DFT results

We ran optB86b-vdW on beta-gallium(II) sulfide and found that its isotropic shear modulus is 21.7 GPa, its isotropic Young's modulus is 53.7 GPa, its isotropic Poisson's ratio is 0.239, its elastic constant C11 is 110 GPa, its elastic constant C12 is 28.7 GPa and its elastic constant C13 is 10.3 GPa. Measurements on it find a C11 of 122 GPa (Brillouin scattering by Polian et al.), a C12 of 33.4 GPa (Brillouin scattering by Polian et al.) and a C13 of 15 GPa (295 K, ultrasound).

When Heusler Rh2MnGe (space group Fm-3m) is calculated with r2SCAN, the magnetic moment is 1.3 μB/atom. In the lab, it shows a saturation moment per atom of 1.07 μB (L21, spontaneous magnetisation at 4.2 or 5 K).

We ran revPBE on monoclinic lithium metazirconate and found that its calculated band gap is 4.0 eV. Experimentally, it has a smallest direct gap of 5.5 eV (powder, UV-vis diffuse reflectance).

We ran r2SCAN on chalcopyrite silver aluminum disulfide and found that its formation energy is -0.9 eV/atom.

We ran rVV10 on potassium tetracyanocadmate (space group No. 227) and found that its lattice constant a is 12.800 Å. When it is measured, a = 12.84 Å (spinel).

When M'-yttrium tantalate (space group No. 13) is calculated with SCAN, the calculated least direct gap is 4.98 eV. In experiments on YTaO4 (C2/c), the band gap is 5.0 eV (transmittance).

When shandite Sn2Co3S2 is calculated with HSEsol, the volume is 16 Å³/atom. Experimentally, Sn2Co3S2 (R-3m) has a volume of 15.54 Å³/atom (diffraction).

We ran SCAN on Mn2CaO4 (space group No. 57) and found that its volume is 11 Å³/atom. When Mn2CaO4 (Pbcm) is measured, the volume is 10.84 Å³/atom (280 K, diffraction).

When La2O2Te (space group I4/mmm) is calculated with LDA, the calculated band gap is 2.0 eV.

When chalcopyrite silver indium diselenide (space group No. 122) (geometry from r2SCAN plus rVV10 nonlocal correlation) is calculated with PBEsol-1/2, the calculated least direct gap is 1.23 eV. In experiments on it, the band gap is 1.24 eV (chalcopyrite, 300 K).

When alpha-bismuth niobate is calculated with PBEsol, the formation energy is -2.2 eV/atom.

We ran r²SCAN0 on LaNiO2 (space group P4/mmm) and found that its lattice constant a is 3.961 Å and its lattice constant c is 3.344 Å. When LaNiO2 (P4/mmm) is measured, a = 3.958, c = 3.363 Å (infinite-layer tetragonal, 300 K, powder XRD).